## Sc4C3 in I-43d, cubic
RPBE//rev-vdW-DF2 results
remark: not checked against measurements
E_form: -0.47 eV per atom

## Zr5Al4 in P6_3/mcm, hexagonal
RPBE//rev-vdW-DF2 results
E_form: -0.42 eV per atom
expt.: formation enthalpy = -468 kJ/mol (Knudsen effusion)